Crystal & Symmetry & Case & lab value & Method & Theoretical lowest direct bandgap [eV] \\
\hline
ordered GeS0.5Se0.5 & R3m & - & GeS0.5Se0.5 (alloy, Pnma): smallest direct gap 1.38 eV (polarised absorption and photoreflectance) & HSE06 hybrid DFT & 1.696 \\
C3H9Br2IS & C2/c & at 4 GPa & - & TASK & 3.067 \\